Calculated properties

In the lab, Th3N4 (R-3m) shows a volume of 16.96 Å³/atom (diffraction). At the PBEsol level, Th3N4 (space group #166) shows a volume of 16.5 A^3/atom.

Experiment gives AgI (F-43m) a band gap of 2.8 eV (zincblende). At the r2SCANh level, AgI (space group F-43m) shows a theoretical lowest direct bandgap of 2.47 eV.

Measurements on Ni31Si12 (P321) find a formation enthalpy of -1850 kJ/mol. At the vdW-DF-cx level, Ni31Si12 (space group P321) shows a formation energy per atom of -0.52 eV atom⁻¹.

In experiments on MoCaO4 (I41/a), the refractive index is 1.974 (powellite, tetragonal, at 589 nm) and the size of the birefringence is 0.011 (powellite, at 589 nm). According to RPBE, scheelite-type MoCaO4 (remark: of the electrons alone, at long wavelengths) has a refractive index (RI) of 1.92 and a birefringence of 0.00356.

According to r2SCANh, In2La2BaSe7 (space group #55) has a formation energy per atom of -1.77 eV atom⁻¹.

In experiments on CuCrO2 (R-3m), the band gap is 3.2 eV. According to optB88-vdW, CuCrO2 (space group R-3m) has a theoretical energy gap of 1.44 eV.

In the lab, Tl6SeI4 (P4/mnc) shows a band gap of 1.86 eV. At the r2SCAN0 level, Tl6SeI4 (space group #128) (geometry optimized at the r²SCAN+rVV10 level) shows a theoretical lowest direct bandgap of 2.75 eV.

In the lab, Sr2(VO)3(SeO3)5 (Pnma) shows a volume of 14.57 Å³/atom (293 K, diffraction). At the HSE06+D3 level, Sr2(VO)3(SeO3)5 (space group Pnma) shows a volume of 14.0 A^3/atom.